Computed values

1. C₆H₂Br₂N₂O (P2₁2₁2₁), at 3 gigapascals: PET-OMat-S+D3(BJ) (machine-learned potential) volume 12.1 Å³/atom; vs experiment: C6H2Br2N2O (P212121) at ambient pressure: volume 13.87 Å³/atom (200 K, diffraction)
2. Hf3Ta2TiN6 (P3m1): MACE-MPA-0 (machine-learned potential) ΔHf -1.54 eV per atom
3. Mg₂FePN₄ (Fmm2): MACE-MPA-0 (machine-learned potential) ΔHf -0.58 eV per atom
4. Au₃NbSeTe₃ (R3m): HSE06 hybrid DFT calculated lowest direct bandgap 1.921 eV, directional harmonic mean hole mass ⟨1/mh*⟩⁻¹ 0.316 m_0